Crystal	Symmetry	System	experiment	Functional	Remark	Result
V3C2F	P-4m2, tetragonal	ε_biax = +2.4% in the (001) plane	-	DFT-PBE	-	density of states N(E) averaged over approximately EF ± 0.2 eV 0.871 states/eV per atom; spin polarisation near the Fermi level 36.20 %; maximum spin magnetic moment on a single atom 0.767 μB; ⟨σ∥⟩ (tension positive) 6.873 GPa
Co2HfSi2 (cobalt hafnium silicide)	I4/mmm, tetragonal	+2.4% axial strain along [001] at fixed cross-section	-	DFT-r2SCAN	-	density of states N(E) averaged over approximately EF ± 0.2 eV 0.412 states/eV per atom
AlGeSiO6	P2, monoclinic	under biaxial strain of +1.6% in the (001) plane, other dimensions fixed	-	DFT-PBEsol	-	density of states N(E) averaged over approximately EF ± 0.2 eV 0.739 states/eV per atom
WMo5 intermetallic	C2/m, monoclinic	ε_biax = +3% in the (100) plane	-	WC	-	density of states N(E) averaged over approximately EF ± 0.2 eV 0.606 states/eV per atom
RuMoCN	P-6m2, hexagonal	-	-	DFT (LDA)	-	density of states N(E) averaged over approximately EF ± 0.2 eV 0.679 states/eV per atom
Pb2BiAsS6	C2/m, monoclinic	-	-	r2SCAN+rVV10	-	density of states N(E) averaged over approximately EF ± 0.2 eV 0.481 states/eV per atom
B2 YRh	Pm-3m	-	-	DFT-PBE	doubtful	density of states N(E) averaged over approximately EF ± 0.2 eV 0.371 states/eV per atom; avg. Fermi velocity vF 3.640 10⁵ m/s
ZrV4N5	Immm	-	-	DFT-r2SCAN	-	density of states N(E) averaged over approximately EF ± 0.2 eV 0.674 states/eV per atom
ZrPtNi2Si4 (zirconium platinum nickel silicide)	Pm, monoclinic	[010]–[001] shear strain: +4.5%	-	DFT (LDA)	-	density of states N(E) averaged over approximately EF ± 0.2 eV 0.396 states/eV per atom
CuCl2	P-3m1	-	CuCl2 (monoclinic layered, C2/m): ordered moment 0.5 μB (for Cu, 2 K, neutron powder diffraction)	PBEsol+D3(BJ)	-	density of states N(E) averaged over approximately EF ± 0.2 eV 1.062 states/eV per atom; avg. Fermi velocity vF 1.588 10⁵ m/s; spin polarisation near the Fermi level -93.68 %; maximum spin magnetic moment on a single atom 0.505 μB; relative total energy (P4/mmm phase taken as zero) -222.2 meV per atom
Ti3Hf2C2N3	I4/mmm, tetragonal	-	-	optB86b-vdW	-	density of states N(E) averaged over approximately EF ± 0.2 eV 0.364 states/eV per atom
ordered Ta0.5Nb0.5C	P-6m2, hexagonal	-	-	DFT-PBEsol	-	density of states N(E) averaged over approximately EF ± 0.2 eV 0.814 states/eV per atom; avg. Fermi velocity vF 3.570 10⁵ m/s